{"formula": "Sc2VO5", "sg": "I-4", "case": "Sb_V center (4-fold site), 1 in 5", "xc": "PBE0", "remark": "doubtful", "theoretical maximum gap around the Fermi energy [eV]": 1.852}
{"formula": "RbNaTeBr6", "sg": "P312", "case": "neutral O interstitial, 27-atom cell", "xc": "LDA", "theoretical maximum gap around the Fermi energy [eV]": 1.767, "theoretical ε(lowest unoccupied) − ε(highest occupied) [eV]": 1.767}
{"formula": "HgCN2", "sg": "P21/c", "case": "Au substituting for Hg, 1 in 8", "xc": "r²SCAN+rVV10", "theoretical maximum gap around the Fermi energy [eV]": 2.003, "theoretical ε(lowest unoccupied) − ε(highest occupied) [eV]": 0.000}
{"formula": "Sc3In3Al2N8", "sg": "C2", "case": "Zr_Sc center (site 3 of 3), 1 in 6", "xc": "PBEsol", "theoretical maximum gap around the Fermi energy [eV]": 1.856, "theoretical ε(lowest unoccupied) − ε(highest occupied) [eV]": 0.000}
{"formula": "HfNH", "sg": "F-43m", "case": "As_N center, 12.5% As", "xc": "rMGGAC", "theoretical maximum gap around the Fermi energy [eV]": 1.924, "theoretical ε(lowest unoccupied) − ε(highest occupied) [eV]": 1.924}
{"formula": "rock-salt PbSe", "sg": "Fm-3m", "case": "Hf_Pb center, 1 in 16", "xc": "r²SCAN+rVV10", "theoretical maximum gap around the Fermi energy [eV]": 0.911, "theoretical ε(lowest unoccupied) − ε(highest occupied) [eV]": 0.000, "observed": "undoped PbSe (Fm-3m): band gap 0.26 eV (295 K, optical absorption edge)"}
{"formula": "Li3TaO4", "sg": "P2/c", "xc": "DD-RSH-CAM", "theoretical maximum gap around the Fermi energy [eV]": 7.994, "theoretical ε(lowest unoccupied) − ε(highest occupied) [eV]": 7.994, "observed": "Li3TaO4 (alloy, Fm-3m): band gap 4.65 eV"}
{"formula": "Cd2HgSe2Te", "sg": "P3m1", "case": "S substituting for Te, 1 in 4", "xc": "HSE06", "theoretical maximum gap around the Fermi energy [eV]": 0.584, "theoretical ε(lowest unoccupied) − ε(highest occupied) [eV]": 0.584}
{"formula": "Ga2AsSb", "sg": "Pmn2_1", "xc": "r²SCAN50", "theoretical maximum gap around the Fermi energy [eV]": 3.055, "theoretical ε(lowest unoccupied) − ε(highest occupied) [eV]": 3.055, "observed": "GaAs0.5Sb0.5 (alloy, F-43m): band gap 0.81 eV"}
{"formula": "melilite-type Sr2CuSi2O7", "xc": "TPSSh", "theoretical maximum gap around the Fermi energy [eV]": 2.127, "theoretical ε(lowest unoccupied) − ε(highest occupied) [eV]": 2.127, "highest spin magnetic moment among all atomic sites [μ_B]": 0.721}
{"formula": "Ga2AlN3", "sg": "P31m", "xc": "vdW-DF2", "theoretical maximum gap around the Fermi energy [eV]": 2.842, "theoretical ε(lowest unoccupied) − ε(highest occupied) [eV]": 2.842, "observed": "Ga2AlN3 (alloy, P63mc): band gap 4.09 eV (film, photoluminescence peak)"}
{"formula": "cotunnite-type SnCl2", "sg": "Pnma", "case": "Au substituting for Sn, 1 in 8", "xc": "rev-vdW-DF2", "theoretical maximum gap around the Fermi energy [eV]": 2.010, "theoretical ε(lowest unoccupied) − ε(highest occupied) [eV]": 0.343, "observed": "undoped SnCl2 (Pnma): band gap 3.9 eV (300 K, diffuse reflectance)"}